DFT results

hexagonal TiNiAs (space group P-62m, hexagonal); DFT (r2SCAN); bulk modulus 168 GPa
KMnCl3 (space group Pnma); r²SCAN+U; density 2.67 g/cm³; energy above competing phases 5 meV/atom [measured: KMnCl3 (tetragonal perovskite): density = 2.67 g/cm³ (flotation in toluene)]
hexagonal Mn₂PbSb (space group P-6m2, hexagonal); DFT (r2SCAN); energy of formation -0.07 eV per atom
monoclinic Sr₂GdRuO₆ (space group P2₁/c, monoclinic); DFT (r2SCAN); volume 13.9 Å³ per atom
orthorhombic MoBr₂F (space group Immm, orthorhombic); r²SCAN+rVV10; energy of formation -1.34 eV per atom
orthorhombic CuBS₂ (space group C222, orthorhombic); DFT (PBEsol); theoretical band gap 1.57 eV [measured: CuBS2 (I-42d): band gap = 3.61 eV (powder, UV-Vis diffuse reflectance)]
trigonal Ca₂Gd (space group P-3m1, trigonal); DFT (PBE); volume 38.1 Å³ per atom
monoclinic Y₄Pt₃Hg (space group Pm, monoclinic); DFT (r2SCAN); bulk modulus 99 GPa
rhombohedral ordered SmMg₁.₅Cd₀.₅ (space group R-3m, rhombohedral); DFT (r2SCAN); volume 25.6 Å³ per atom
triclinic divanadium trioxide (V₂O₃) (space group P-1, triclinic); r²SCAN+U; largest atomic moment 1.81 μB; magnetisation 0.00 T; lead of parallel spins over the best other order -62.8 meV per magnetic atom [measured: V2O3 (C2/c): ordered moment = 1.2 μB (for V, neutron diffraction)]
monoclinic Cs₃Cu₂AuSb₂ (space group C2/m, monoclinic); DFT (r2SCAN); volume 35.7 Å³ per atom
ThFeSbN (space group P4/nmm); DFT (r2SCAN); theoretical band gap 0.18 eV